Calculated properties

HSE06 run on paramontroseite VO2, (001) biaxial strain, ε_∥ = +2%, ε_⊥ = 0 finished: maximum site-projected spin moment = 0.904 μ_B, strain energy = 10.21 meV atom⁻¹, average in-plane normal stress (+ tensile, − compressive) = 7.647 GPa
r²SCAN run on Tl2ZrF6 [P-3m1], +3% biaxial strain parallel to (0001) (remark: doubtful: two programs disagree under PBEsol) finished: c lattice constant = 4.673 Å
BEEF-vdW run on Fr2Ag5AuS4 [C2/m] finished: computed band gap E_g = 2.24 eV
RS-DDH run on GaS [Pnnm], -1% uniaxial strain along [100] finished: computed E_g (direct) = 3.118 eV; vs lab value: unstrained GaS (P63/mmc): smallest direct gap = 2.79 eV (powder, diffuse reflectance)